Calculations on BGaP₂ (space group R3m, rhombohedral) with PBE yield an a-axis length of 3.545 Å, a unit-cell edge length c of 17.73 Å, a mass density of 3.677 g/cc and an average nearest-neighbor distance of 2.084 Å. As measured, Na2ZnSiO4 (Pc) has a = 5.24 Å (diffraction, on the paper's own axes). As measured, unstrained Na2ZnSiO4 (Pc) has a density of 3.4 g/cm³ (single crystal). With r2SCAN, we obtain for Na2ZnSiO4 (space group Pc) (-1.2% biaxial strain in the (001) plane) an a-axis length of 5.167 Å, a lattice constant b of 5.381 Å, a unit-cell edge length c of 8.770 Å, a mass density of 3.425 g/cc, an average nearest-neighbor distance of 1.833 Å and a minimum first-shell distance around Si of 1.636 Å. As measured, V (Im-3m) has a = 3.03 Å (bcc) and a density of 6100 kg/m³, or 6.1 g/cm³ (at STP). Calculations on bcc vanadium with PBE yield an a-axis length of 2.997 Å, a mass density of 6.285 g/cc and an average nearest-neighbor distance of 2.595 Å. With PBE, we obtain for Ga2NP (space group P3m1) an a-axis length of 3.554 Å, a unit-cell edge length c of 5.905 Å, a mass density of 4.742 g/cc, an average nearest-neighbor distance of 2.090 Å, a minimum first-shell distance around Ga of 1.979 Å and a longest Ga–neighbour distance in the first coordination sphere of 2.383 Å. Calculations on a 2D sheet of MoSeTaTe₃ (uniaxial strain εyy = +2%, y in-plane and ⊥ shortest lattice vector) with r2SCAN yield an a-axis length of 3.569 Å, a lattice constant b of 6.321 Å, an average nearest-neighbor distance of 2.666 Å, a thickness d from the bottommost to the topmost atom of 3.672 Å, a minimum first-shell distance around Ta of 2.549 Å and a longest Ta–neighbour distance in the first coordination sphere of 2.796 Å. Calculations on VSi5C6 (space group P-4m2) (at 5 GPa) with PBEsol yield an a-axis length of 3.068 Å, a unit-cell edge length c of 13.10 Å, a mass density of 3.549 g/cc, an average nearest-neighbor distance of 1.875 Å, a minimum first-shell distance around V of 1.918 Å and a longest V–neighbour distance in the first coordination sphere of 1.918 Å. With PBE+U, we obtain for magnesium cobalt niobium oxide (Mg₂Co₂Nb₂O₉) (space group P3̄c1, trigonal) an a-axis length of 5.227 Å and a unit-cell edge length c of 14.17 Å. With PBE, we obtain for ordered Sn₀.₁₂₅Ge₀.₈₇₅ (space group Pmm2, orthorhombic) an a-axis length of 4.151 Å, a lattice constant b of 8.317 Å, a unit-cell edge length c of 5.873 Å, a mass density of 5.136 g/cc and an average nearest-neighbor distance of 2.517 Å. Measurements on unstrained Lu2S3 (corundum, R-3c) find a density of 6.26 g/cm³. Measurements on unstrained Lu2S3 (ε, Al2O3 structure, R-3c) find a = 6.722, c = 18.16 Å. Calculations on Lu2S3 (space group R-3c) (+2% uniaxial strain along [11-20]) with PBEsol yield an a-axis length of 6.661 Å, a unit-cell edge length c of 17.90 Å, a mass density of 6.374 g/cc, an average nearest-neighbor distance of 2.631 Å, a minimum first-shell distance around Lu of 2.630 Å and a longest Lu–neighbour distance in the first coordination sphere of 2.707 Å. With PBE, we obtain for FeCo₉ intermetallic (space group P6̄m2, hexagonal) an a-axis length of 2.490 Å, a unit-cell edge length c of 20.29 Å, a mass density of 8.939 g/cc, an average nearest-neighbor distance of 2.470 Å, a minimum first-shell distance around Co of 2.464 Å and a longest Co–neighbour distance in the first coordination sphere of 2.549 Å. With PBE+D3(BJ), we obtain for hafnium platinum sulfide (HfPtS₄) (space group P2/m, monoclinic) ((100) plane strained biaxially by -1%) an a-axis length of 5.671 Å, a lattice constant b of 3.560 Å, a unit-cell edge length c of 5.824 Å, a mass density of 7.092 g/cc, an average nearest-neighbor distance of 2.442 Å and a minimum first-shell distance around S of 2.414 Å. With PBEsol, we obtain for a 2D sheet of thallium gallium telluride an a-axis length of 4.192 Å, an average nearest-neighbor distance of 2.694 Å, a thickness d from the bottommost to the topmost atom of 5.330 Å, a minimum first-shell distance around Te of 2.709 Å and a longest Te–neighbour distance in the first coordination sphere of 2.851 Å.